Crystal  Symmetry  Method  Result  experiment
MgPO3F  R-3  r²SCAN+rVV10  formation energy per atom -2.86 eV atom⁻¹  -
MnPO4·H2O  C2/c  r²SCAN+U  V/N 9.9 Å^3/atom  volume = 9.76 Å³/atom (diffraction)
lithium hexafluoroantimonate  R-3  DFT-r2SCAN  G 20 GPa; Young's modulus (Y) 44 GPa  -
Sc3TiVSi5  Ama2  DFT-PBE  net magnetic moment μ 0.00 Bohr magnetons per atom  -
LiSrAuGe  P3m1  DFT-PBE  formation energy per atom -0.29 eV atom⁻¹  -
europium hydride bromide  P4/nmm  DFT-r2SCAN  largest site-resolved magnetic moment 6.73 Bohr magnetons; magnetisation μ_0M 1.31 T; energy change from FM to the most stable non-FM ordering 2 meV per magnetic atom  -
AgRhF6  P-1  DFT-r2SCAN  formation energy per atom -1.59 eV atom⁻¹  -
NaMnV2Se4  R-3m  DFT-r2SCAN  V/N 20.1 Å^3/atom  -